{"compound": "NbCr8", "space_group": "I4/mmm", "method": "TM", "electronic density of states near the Fermi level (within about 0.2 eV) [states/eV per atom]": 0.626}
{"compound": "SbAsTe3", "space_group": "P21/m", "method": "TASK", "calculated energy band gap [eV]": 0.47}
{"compound": "ordered W0.25Mo0.75", "space_group": "Fm-3m", "system": "under an applied pressure of 5 GPa", "method": "GGA-PBEsol", "polycrystalline longitudinal elastic wave velocity vl [km/s]": 6.235, "transverse sound velocity vt of the polycrystalline aggregate [km/s]": 3.321, "Debye temperature ΘD from the average sound velocity [K]": 446.3}
{"compound": "Hf2RePt", "space_group": "P4/mmm", "method": "PET-OMAD-S (machine-learned potential)", "Voigt–Reuss–Hill shear modulus [GPa]": 84.44, "isotropic Young's modulus in the Voigt–Reuss–Hill (VRH) scheme [GPa]": 221.2, "stiffness matrix element C11 [GPa]": 306.0, "stiffness matrix element C12 [GPa]": 145.5, "stiffness matrix element C13 [GPa]": 137.5, "stiffness matrix element C33 [GPa]": 290.0}
{"compound": "RhCo7", "space_group": "Fm-3m", "system": "(001) plane strained biaxially by +3%", "method": "SOGGA", "electronic density of states near the Fermi level (within about 0.2 eV) [states/eV per atom]": 1.242, "DOS spin polarization near EF [%]": -64.30, "largest local spin magnetic moment μ_spin [μ_B]": 1.804}
{"compound": "Rh8Co", "space_group": "I4/mmm", "system": "under an applied pressure of 4 GPa", "method": "PET-OMat-S (machine-learned potential)", "average volume per atom [A^3/atom]": 13.5}
{"compound": "Rh2CoPtAl4", "space_group": "R-3m", "method": "HSE", "remark": "doubtful", "ΔEf [eV per atom]": -1.13}
{"compound": "In2Sn7", "space_group": "P-31m", "method": "vdW-DF2", "average volume per atom [A^3/atom]": 33.0}
{"compound": "BaSrCo4P8", "space_group": "P4/mmm", "system": "at 6 GPa", "method": "r²SCAN", "ΔV/V [%]": -4.460}
{"compound": "Cu6MoO8", "space_group": "Pm-3", "method": "GGA-PBEsol", "electronic density of states near the Fermi level (within about 0.4 eV) [states/eV per atom]": 0.722}
{"compound": "Mg2P2O7", "space_group": "P21/c", "method": "PET-OMat-S (machine-learned potential)", "average volume per atom [A^3/atom]": 10.9, "experiment": "Mg2P2O7 (C2/m): volume = 10.69 Å³/atom (diffraction)"}
{"compound": "Yb4Sb2O", "space_group": "I4/mmm", "system": "constrained to the Yb4As2O lattice", "method": "GGA-PBEsol", "R(589 nm) [%]": 35.05, "n at 589 nm": 3.522, "extinction coefficient k at 589 nm": 1.115, "n at 193 nm": 1.609, "extinction coefficient k at 193 nm": 1.818}